First-principles data

Within hybrid DFT (HSE06), MgGa2SiN4 (I-42m) is found to have a calculated band-gap energy of 4.20 eV.
Within r2SCAN+rVV10, LiTlS (P4/nmm) is found to have a calculated band-gap energy of 1.22 eV.
Within hybrid DFT (HSE06), Tl2WO4 (thallium tungstate) (P-3m1, no. 164) is found to have a calculated band-gap energy of 4.02 eV.
Zr6RhBi2 (P-62m, no. 189) was studied in DFT (r2SCAN), where its calculated band-gap energy equals 0.00 eV.
Within DFT (r2SCAN), Li2EuSiS4 (I-42m) is found to have a calculated band-gap energy of 0.79 eV.
Within an optimally tuned hybrid with spin-orbit coupling, Sc2Zr5O13 (R3, no. 146) is found to have a calculated band-gap energy of 5.96 eV.
Pb7GeO16 (Immm) was studied in HSEsol, where its calculated band-gap energy equals 0.51 eV.
CaMgS2 (R-3m) was studied in hybrid DFT (HSE06), where its calculated band-gap energy equals 3.77 eV.
Within hybrid DFT (HSE06), EuIr2P2 (P3221) is found to have a calculated band-gap energy of 0.70 eV.
Within optB86b-vdW, HfTe4 (P2_1/m, no. 11) is found to have a calculated band-gap energy of 0.17 eV.
Within DFT (r2SCAN), ZnInAsTe (R3m, no. 160) is found to have a calculated band-gap energy of 0.62 eV.
CaAg2(CO3)2 (P-1, no. 2) was studied in hybrid DFT (HSE06), where its calculated band-gap energy equals 3.36 eV.
Tb2SeS2 (Immm) was studied in DFT (r2SCAN) (remark: 4f levels left out), where its calculated band-gap energy equals 2.20 eV.
Within DD-r2SCANH with spin-orbit coupling, CdSe (P63mc) is found to have a calculated band-gap energy of 1.73 eV. In experiments on CdSe (α, P63mc), the band gap is 1.74 eV (298 K).
Within DFT (r2SCAN), Pt3Cd2 (P4/m) is found to have a calculated band-gap energy of 0.00 eV.
PbIn2Te2Se2 (Cccm, no. 66) was studied in hybrid DFT (HSE06), where its calculated band-gap energy equals 1.78 eV.
Within DD-r2SCANH with spin-orbit coupling, Li2TeCl6 (P-31m) is found to have a calculated band-gap energy of 4.03 eV.
ordered CdTe0.25S0.75 (P-43m, no. 215) was studied in hybrid DFT (HSE06), where its calculated band-gap energy equals 1.64 eV.
PrCO (C2/m, no. 12) was studied in hybrid DFT (HSE06) (remark: 4f levels left out), where its calculated band-gap energy equals 4.37 eV.
Within DFT (r2SCAN), Er2Ni2In (P4/mbm, no. 127) (remark: 4f levels left out) is found to have a calculated band-gap energy of 0.00 eV.
GaSiO3 (C2/c, no. 15) was studied in hybrid DFT (HSE06), where its calculated band-gap energy equals 4.23 eV.
Within DFT (r2SCAN), Mg2MnF6 (P4_2/mnm, no. 136) is found to have a calculated band-gap energy of 3.56 eV.
Within DD-RSH-CAM with spin-orbit coupling, Y3GaO6 (Cmc2_1, no. 36) is found to have a calculated band-gap energy of 6.81 eV. When it is measured, the band gap is 5.49 eV (powder, UV-visible absorption).
YPtBr (P-3m1, no. 164) was studied in hybrid DFT (HSE06), where its calculated band-gap energy equals 1.16 eV.
Within DD-r2SCANH with spin-orbit coupling, LiSrB3S6 (Cc, no. 9) is found to have a calculated band-gap energy of 4.74 eV.
PbCuAsO4 (P-1, no. 2) was studied in r2SCANh, where its calculated band-gap energy equals 3.08 eV.
Within HSEsol, Cs2HgSe2 (I4/mmm, no. 139) is found to have a calculated band-gap energy of 2.69 eV. When Cs2HgSe2 (Pbam) is measured, the optical gap is 3.0 eV (at an unstated temperature, by diffuse reflectance, on a powder).
LaSiTe3 (P2_1/c, no. 14) was studied in hybrid DFT (HSE06), where its calculated band-gap energy equals 2.08 eV.
As2TeSe2 (C2/m) was studied in DFT (r2SCAN), where its calculated band-gap energy equals 0.83 eV. When As2TeSe2 (amorphous) is measured, the optical gap is 1.0 eV (298 K, photon energy where absorption coefficient is about 8 cm-1, optical transmission).
cubic potassium hexachlorotellurate (Fm-3m, no. 225) was studied in hybrid DFT (HSE06), where its calculated band-gap energy equals 3.11 eV.
MgZnPN3 (Cc, no. 9) was studied in hybrid DFT (HSE06), where its calculated band-gap energy equals 4.69 eV.
Ba2InO (Cmcm) was studied in hybrid DFT (HSE06), where its calculated band-gap energy equals 0.00 eV.